Experiment gives KSb (P21/c) a formation enthalpy of -82.42 kJ/mol (298.15 K, National Bureau of Standards selected value).
Q: What does PBE+D3 give for KSb in P21/c?
A: The formation energy from the elements is -0.43 eV/atom.

When TbO2 (Fm-3m) is measured, the formation enthalpy is -971.4 kJ/mol (powder, solution calorimetry on a series of terbium oxides).
Task: estimate the BLYP result for fluorite TbO2 in Fm-3m (4f electrons in the valence).
Answer: formation energy from the elements -3.14 eV/atom

Experiment gives MnMoO4 (C2/m) a formation enthalpy of -284.8 kcal/mol, or -2.058 eV/atom (298 K, solution calorimetry).
Q: What does r2SCAN meta-GGA give for wolframite-type manganese(II) molybdate?
A: The formation energy from the elements is -2.16 eV/atom.

Task: estimate the optB86b-vdW result for iridium triarsenide in Im-3.
Answer: formation energy from the elements -0.39 eV/atom